Crystal; Symmetry; System; Method; Remark; Result; expt.
Al3PSbAs; Pmm2; 2 + 2 superlattice; DFT (PBEsol); -; hole mass (harmonic mean over directions) 0.468 m_e; -
In2AlAs2Sb; P3m1; -; optB88-vdW; doubtful: it includes the strain energy of another functional's geometry; formation energy -0.2 eV per atom; -
Cs2PtC2; P-3m1; -; r2SCAN meta-GGA; -; "lattice constant a 5.703 Å; lattice constant c 5.213 Å; density 5.485 g/cm³; mean distance to the nearest neighbour 2.236 Å; mean distance from Cs to its 9 nearest neighbours 3.560 Å"; a = 5.63, c = 5.229 Å (diffraction)
PdRh; P4/mmm; 1 + 1 superlattice; r2SCAN+rVV10; -; resistivity times mean free path, ρλ (along c) 3.867 10⁻¹⁶ Ω m²; -